formula, space group, case, theory, remark, result, observed
Mg2Cd2SSe2Te, Amm2, -, PBEsol, -, vt (polycrystal) 1.831 km/s; Debye temperature from elastic constants 202.7 K, -
CuO, "P4₂/mmc, #131", -, PBEsol, without LO-TO splitting, highest-frequency Γ mode without LO–TO splitting 542 cm-1, "CuO (monoclinic tenorite, C2/c): highest zone-centre phonon 633.5 cm⁻¹ (powder, in situ Raman)"
CoIrNbRu, "Pmmm, #47", -, LDA, -, cell volume per atom 13 Å3/atom, -
CaI₆RbSb, "P312, #149", "(0001) biaxial strain, ε∥ = +1.5%, ε⊥ = 0", r2SCAN, without LO-TO splitting, highest-frequency Γ mode without LO–TO splitting 178 cm-1, -
RhSiY₂, "Amm2, #38", -, r2SCAN, -, enthalpy of formation -0.9 eV per atom, -
AuK₅O₂Te, "P4/mmm, #123", -, MACE-MPA-0+D3(BJ) (machine-learned potential), -, cell volume per atom 29 Å3/atom, -
ThSe2Cl2, C2/m, -1.5% biaxial strain in the (001) plane, MACE-MPA-0+D3(BJ) (machine-learned potential), without LO-TO splitting, highest-frequency Γ mode without LO–TO splitting 257 cm-1, -
HMg₂P, "R3̄m, #166", -, LDA, -, wavenumber of the lowest-lying optical phonon at the Brillouin zone centre (negative if imaginary) -269.6 cm-1, -